Simulation summary

formula	symmetry	system	method	result	experiment
SnMnNP	P3m1	under uniaxial strain of +0.5% in the [1$\bar{1}$00] direction	DFT-PBEsol	length of lattice vector a 3.332 Å; cell parameter along the c axis 6.716 Å; crystallographic density D$_{x}$ 5.640 g cm⁻³; mean nearest-neighbor separation 2.037 Å; minimum distance from P to its nearest neighbors 2.195 Å; maximum distance from P to its first-shell neighbors 2.196 Å	-
GaScO$_{3}$	C2/m	(010) biaxial strain, ε = +2.4%	DFT-PBE	length of lattice vector a 13.29 Å; unit cell dimension b 3.157 Å; cell parameter along the c axis 6.157 Å; crystallographic density D$_{x}$ 4.283 g cm⁻³; mean nearest-neighbor separation 1.928 Å; minimum distance from Ga to its nearest neighbors 1.884 Å	-
OsEuDyB$_{2}$	Pnma	-	PBE+U	length of lattice vector a 6.886 Å; unit cell dimension b 5.369 Å; cell parameter along the c axis 10.49 Å	-
AlLaSi	I4$_{1}$md	(001) biaxial strain, ε = +1.2%	DFT (LDA)	length of lattice vector a 4.295 Å; cell parameter along the c axis 14.44 Å; crystallographic density D$_{x}$ 4.838 g cm⁻³; mean nearest-neighbor separation 2.684 Å; minimum distance from La to its nearest neighbors 3.216 Å; maximum distance from La to its first-shell neighbors 3.271 Å	unstrained AlLaSi (I41md): a = 4.306, c = 14.664 Å (single crystal, 150 K, single-crystal X-ray diffraction)
antifluorite Mg2Ge	Fm-3m	at 0.5 GPa	DFT-r2SCAN	length of lattice vector a 6.334 Å; crystallographic density D$_{x}$ 3.170 g cm⁻³; mean nearest-neighbor separation 2.743 Å; minimum distance from Mg to its nearest neighbors 2.743 Å; maximum distance from Mg to its first-shell neighbors 2.743 Å; change in cell volume -0.946 %	Mg2Ge (antifluorite, Fm-3m) at ambient pressure: density 3.08 g/cm³; Mg2Ge (fluorite type (C1), Fm-3m) at ambient pressure: a = 6.392 Å
Ge$_{5}$Si	Imm2	under uniaxial strain of -1% in the [100] direction	DFT-PBEsol	length of lattice vector a 3.953 Å; unit cell dimension b 11.97 Å; cell parameter along the c axis 5.658 Å; crystallographic density D$_{x}$ 4.854 g cm⁻³; mean nearest-neighbor separation 2.420 Å; minimum distance from Si to its nearest neighbors 2.406 Å	-
Cu$_{4}$PtCo$_{2}$	R3m	(0001) biaxial strain, ε = -2.4%	DFT-PBEsol	length of lattice vector a 2.516 Å; cell parameter along the c axis 44.05 Å; crystallographic density D$_{x}$ 11.70 g cm⁻³; mean nearest-neighbor separation 2.503 Å; minimum distance from Co to its nearest neighbors 2.494 Å; maximum distance from Co to its first-shell neighbors 2.623 Å	-
Al$_{2}$GaBN$_{4}$	Pm	under an applied pressure of 3 GPa	DFT-PBE	length of lattice vector a 4.837 Å; unit cell dimension b 3.003 Å; cell parameter along the c axis 5.250 Å; crystallographic density D$_{x}$ 4.148 g cm⁻³; mean nearest-neighbor separation 1.742 Å; minimum distance from N to its nearest neighbors 1.560 Å	-
D03 Fe3Ga	Fm-3m	spins ferromagnetic	DFT-PBEsol	length of lattice vector a 5.668 Å; crystallographic density D$_{x}$ 8.652 g cm⁻³; mean nearest-neighbor separation 2.455 Å	Fe3Ga (Fm-3m): a = 5.812 Å
In$_{2}$B$_{3}$N$_{5}$	Fmm2	under an applied pressure of 1 GPa	rev-vdW-DF2	length of lattice vector a 6.172 Å; unit cell dimension b 14.24 Å; cell parameter along the c axis 5.131 Å; crystallographic density D$_{x}$ 4.890 g cm⁻³; mean nearest-neighbor separation 1.573 Å; minimum distance from In to its nearest neighbors 1.978 Å	-
MoTaS$_{2}$Se$_{2}$	P3m1	-	PBE+D3(BJ)	length of lattice vector a 3.290 Å; cell parameter along the c axis 12.35 Å; crystallographic density D$_{x}$ 7.159 g cm⁻³; mean nearest-neighbor separation 2.476 Å	-
Hf3ZrO8	Amm2	+1.6% uniaxial strain along [100]	DFT-PBEsol	length of lattice vector a 3.630 Å; unit cell dimension b 7.076 Å; cell parameter along the c axis 10.28 Å; crystallographic density D$_{x}$ 9.491 g cm⁻³; mean nearest-neighbor separation 2.073 Å; minimum distance from Zr to its nearest neighbors 2.062 Å	-
NiRuSi$_{4}$	R$\bar{3}$m	under an applied pressure of 9 GPa	DFT-PBEsol	length of lattice vector a 3.792 Å; cell parameter along the c axis 19.14 Å; crystallographic density D$_{x}$ 5.686 g cm⁻³; mean nearest-neighbor separation 2.311 Å; minimum distance from Ru to its nearest neighbors 2.370 Å; maximum distance from Ru to its first-shell neighbors 2.415 Å	-
NaLiMn2S4	Pm	-4.5% biaxial strain in the (001) plane	DFT-PBE	length of lattice vector a 6.312 Å; unit cell dimension b 3.712 Å; cell parameter along the c axis 6.777 Å; crystallographic density D$_{x}$ 2.804 g cm⁻³; mean nearest-neighbor separation 2.296 Å; minimum distance from Li to its nearest neighbors 2.377 Å	-
NbZr$_{6}$N$_{7}$	R$\bar{3}$m	-	DFT-PBEsol	length of lattice vector a 3.202 Å; cell parameter along the c axis 54.78 Å; crystallographic density D$_{x}$ 7.559 g cm⁻³; mean nearest-neighbor separation 2.257 Å; minimum distance from Nb to its nearest neighbors 2.223 Å; maximum distance from Nb to its first-shell neighbors 2.223 Å	-
Al$_{2}$Nb$_{3}$TiC$_{2}$	P$\bar{3}$m1	-	DFT-PBE	length of lattice vector a 3.095 Å; cell parameter along the c axis 27.86 Å; crystallographic density D$_{x}$ 5.816 g cm⁻³; mean nearest-neighbor separation 2.339 Å; minimum distance from Ti to its nearest neighbors 2.117 Å; maximum distance from Ti to its first-shell neighbors 2.117 Å	-
TaNbC2	R-3m	+0.75% uniaxial strain along [0001]	DFT-PBEsol	length of lattice vector a 3.136 Å; cell parameter along the c axis 15.53 Å; crystallographic density D$_{x}$ 11.22 g cm⁻³; mean nearest-neighbor separation 2.220 Å; minimum distance from Nb to its nearest neighbors 2.236 Å; maximum distance from Nb to its first-shell neighbors 2.236 Å	-
Pd$_{2}$SrAs$_{2}$	I4/mmm	-	DFT-r2SCAN	length of lattice vector a 4.395 Å; cell parameter along the c axis 10.32 Å; crystallographic density D$_{x}$ 7.502 g cm⁻³; mean nearest-neighbor separation 2.716 Å	a = 4.383, c = 10.179 Å
α-quartz SiO2	P3121	+3% biaxial strain in the (11-20) plane	DFT-PBE	length of lattice vector a 5.131 Å; cell parameter along the c axis 5.672 Å; crystallographic density D$_{x}$ 2.350 g cm⁻³; mean nearest-neighbor separation 1.627 Å; minimum distance from O to its nearest neighbors 1.624 Å; maximum distance from O to its first-shell neighbors 1.630 Å	unstrained SiO2 (P3221): a = 4.98, c = 5.46 Å (diffraction); unstrained SiO2 (quartz, P3121): density 2.6 g/cm³ (293 K)
Mn3Co3B4O12	R3	-	PBE+U	length of lattice vector a 8.366 Å; cell parameter along the c axis 12.57 Å	-
MgSn$_{5}$O$_{6}$	P4mm	under an applied pressure of 2 GPa	r2SCAN+D3(BJ)	length of lattice vector a 3.801 Å; cell parameter along the c axis 13.53 Å; crystallographic density D$_{x}$ 6.064 g cm⁻³; mean nearest-neighbor separation 2.144 Å; minimum distance from Mg to its nearest neighbors 1.953 Å; maximum distance from Mg to its first-shell neighbors 1.953 Å	-
TaNb3P4	Pm	+1% uniaxial strain along [001]	DFT-PBE	length of lattice vector a 6.372 Å; unit cell dimension b 3.321 Å; cell parameter along the c axis 6.654 Å; crystallographic density D$_{x}$ 7.012 g cm⁻³; mean nearest-neighbor separation 2.454 Å; minimum distance from Ta to its nearest neighbors 2.405 Å	-
lanthanum yttriate	P$\bar{3}$m1	(0001) biaxial strain, ε = -1.6%	DFT (LDA)	length of lattice vector a 3.692 Å; cell parameter along the c axis 11.89 Å; crystallographic density D$_{x}$ 6.527 g cm⁻³; mean nearest-neighbor separation 2.295 Å; minimum distance from La to its nearest neighbors 2.259 Å; maximum distance from La to its first-shell neighbors 2.624 Å	-
rutile niobium(IV) oxide	-	under an applied pressure of 3 GPa	DFT-r2SCAN	length of lattice vector a 4.926 Å; cell parameter along the c axis 2.877 Å; crystallographic density D$_{x}$ 5.942 g cm⁻³; mean nearest-neighbor separation 1.995 Å; minimum distance from Nb to its nearest neighbors 1.995 Å; maximum distance from Nb to its first-shell neighbors 2.070 Å	NbO2 (rutile type, P42/mnm) at ambient pressure: a = 4.84, c = 2.99 Å (powder), density 5.9 g/cm³